GGA-PBEsol gives the Bi_Sn defect in CuAlSnSe4 [I-4] (on 1 of 5 sublattice sites) a total spin magnetic moment of the cell of 0.957 μ_B and a maximum site-projected spin moment of 0.085 μ_B.
LAK predicts that the V_C^× defect (next to 3 Mo and 1 Si) in MoSi2C3 [P6_3mc] (supercell of 48 atoms) has an electronic DOS in a window of about ±0.4 eV centered on the Fermi energy of 0.304 states/eV per atom.
GGA-PBEsol predicts that CrAu8 [I4/mmm] has a mean atomic volume of 16.8 Å³/atom.
DFT-LDA gives a free-standing 2D crystal of PbZnO2 [P4mm] (2-layer slab) a cleavage energy Ecl of 0.23 J/m2.
HSE12s predicts that the Cu_Pd defect in BaPdCl4 [Pbcn] (on 1 of 4 sublattice sites) has a calculated widest gap in the density of states around EF of 3.495 eV, a calculated energy separation between the highest filled and lowest empty states of 3.495 eV, a total spin magnetic moment of the cell of 1 μ_B and a maximum site-projected spin moment of 0.720 μ_B.
WC predicts that an AgCdGaTe3(010) slab [Cm] (8.9 Å thick film) has a conduction band minimum below the vacuum level of 3.65 eV.
r²SCAN predicts that the (101) surface of tetragonal TlS [I4/mcm] (7.7 Å film) has a conduction band minimum below the vacuum level of 3.65 eV.
GGA-PBEsol predicts that the V_Al^× defect (site 1 of 2) in ScInAlN3 [P3m1] (supercell of 36 atoms) (remark: doubtful: the moment doesn't fit the electron count, so bands are partly filled on this k-mesh) has a total spin magnetic moment of the cell of 0.745 μ_B and a maximum site-projected spin moment of 0.205 μ_B.
GGA-PBEsol predicts that Ca2Zn3Al [Cm] has a bulk elastic modulus of 52 GPa.
HSE gives a HfZrAuAg(110) slab [P4mm] (7.3 Å thick film) a calculated energy gap of 0.00 eV.
r2SCAN+rVV10 gives a LaAgInGa(110) slab [F-43m] (10.0 Å thick film) a γ_surf of 0.91 J/m2.
r²SCAN predicts that the Ni_Co defect (site 5 of 6) in Co3Ag2 [P3m1] (dopant: Ni, 16.7%) has a spin polarization near the Fermi level of -60.73 %, a total spin magnetic moment of the cell of 10.1 μ_B and a maximum site-projected spin moment of 2.061 μ_B.
HSE gives Hf3Co4Ge2Si2 [Immm] (remark: doubtful: it includes the strain energy of another functional's geometry) an E_f of -0.56 eV per atom.
CHGNet 0.3.0+D3(BJ) (machine-learned potential) predicts that UO2F2 [R-3m] has a mean atomic volume of 16.2 Å³/atom. Experimentally, it has a volume of 16.03 Å³/atom (diffraction).
r2SCAN+rVV10 gives a free-standing 2D crystal of BeTlSbCl6 [P3] (2-layer slab) a cleavage energy Ecl of 0.54 J/m2.
GGA-PBEsol gives the S_N defect (site 1 of 2) in In3N2As [P3m1] (on 1 of 8 sublattice sites) an electronic DOS in a window of about ±0.4 eV centered on the Fermi energy of 0.175 states/eV per atom.